Simulation summary

Formula  Space group  Case  experiment  Theory  B0 [GPa]
Fe3CoSi4  R3, #146  -  -  r2SCAN meta-GGA  224
half-Heusler LuPtBi  -  -  -  r2SCAN meta-GGA  104
Na4SnS4  P-421c  -  -  DFT (PBE)  21
Th2(CN2)N2  P-1, #2  -  -  r²SCAN+rVV10  131
RbCrO2  R-3m, #166  -  -  r²SCAN+rVV10  131
Mn3Ru  Cmcm, #63  -  -  r2SCAN meta-GGA  126
NiBeSi  Pnma, #62  treated as non-magnetic  -  r2SCAN meta-GGA  181
TlPrHg2Te4  P-3m1  -  -  r²SCAN+rVV10  37
tungsten diboride  Pmmn, #59  -  WB2 (P63/mmc): bulk modulus = 349 GPa (powder, ultrasonic)  DFT (PBE)  310
Nowotny–Juza lithium zinc nitride  -  -  -  r²SCAN+rVV10  132
GdThN2  I4_1/amd, #141  -  -  r2SCAN meta-GGA  171
Li2PdF6  C2/m, #12  -  -  r²SCAN+rVV10  33
OsBeGe  I4mm  -  -  r2SCAN meta-GGA  229
Hf2Si2PSe  P4/nmm, #129  -  -  r2SCAN meta-GGA  63
Zr2Pd3ZnIn2  R3m, #160  -  -  r2SCAN meta-GGA  138
PdCuPb  Cmcm, #63  -  -  r2SCAN meta-GGA  102
tantalum dioxide bromide  Cmcm, #63  -  -  r²SCAN+rVV10  66
barium titanium borate  P6_3/m, #176  treated as non-magnetic  -  r²SCAN+rVV10  112
VClF2  Cc  -  -  r²SCAN+U  42
Li2CaMgF6  P2_1, #4  -  -  r2SCAN meta-GGA  66
Lu2In  P6_3/mmc, #194  -  -  r2SCAN meta-GGA  64
SrCu3O4  Cmmm, #65  -  -  r²SCAN+rVV10  103
Rb2PtS2  Immm, #71  -  -  r²SCAN+rVV10  41
LiHf2Mo  Fm-3m, #225  -  -  r2SCAN meta-GGA  121
TaGeAs  I4mm, #107  -  -  r2SCAN meta-GGA  154
YAlWO6  P312, #149  -  -  r2SCAN meta-GGA  171
CsCl-type VMn  -  -  -  r2SCAN meta-GGA  89
Ta3Ir2Be7  R-3m  -  -  DFT (PBE)  180
EuRh3B2  P6/mmm, #191  -  -  r2SCAN meta-GGA  207
YCuSn  P3m1  -  -  r2SCAN meta-GGA  81
LiTaS2  P2_1/m, #11  -  -  r2SCAN meta-GGA  82
CsAlMo2O8  P-3m1  -  -  DFT (PBE)  29